Computed values

GeCSi₄ in P1̄ by r2SCAN meta-GGA => volume 16.8 Å³/atom
ordered GeSe₀.₅Te₀.₅ in P2₁/m by rev-vdW-DF2 => volume 25.8 Å³/atom
CaV2As2 in P-3m1 by DFT (PBE) => volume 19.7 Å³/atom
ScBC in P6₃/mmc by DFT (PBEsol) => volume 8.7 Å³/atom
SrAg₂As₂ in I4/mmm by DFT (PBE) => volume 22.7 Å³/atom
epsilon-Ag₃Sn in Pmmn by DFT (PBE) => volume 19.4 Å³/atom [measured: volume = 18.49 Å³/atom (diffraction)]
zirconium oxide in Pca2₁ by DFT (PBE) => volume 11.6 Å³/atom [measured: volume = 11.28 Å³/atom (diffraction)]
Ti₃MoSi₂C₆ in C2 by DFT (PBEsol) => volume 12.0 Å³/atom
Ge3SnSi2N8 in Pm by DFT-LDA => volume 12.0 Å³/atom
magnesium monoxide in F4̄3m by PBE+D3 => volume 12.1 Å³/atom [measured: MgO (Fm-3m): volume = 9.34 Å³/atom (diffraction)]
TeMoO₆ in P4mm by SevenNet-l3i5 (machine-learned potential) => volume 14.3 Å³/atom
Rb2SnI6 in Fm-3m by DFT (PBE) => volume 46.5 Å³/atom [measured: volume = 43.36 Å³/atom (diffraction)]
zinc tin nitride in Pca2₁ by DFT (PBE) => volume 14.1 Å³/atom
Mn₂IrCoGe₂ in P6̄m2 by DFT (PBEsol) => volume 12.8 Å³/atom
Ir₂SbAsS₂ in P2₁ by DFT (PBEsol) => volume 17.1 Å³/atom
Si3C2Ge in C2 by DFT (PBEsol) => volume 13.3 Å³/atom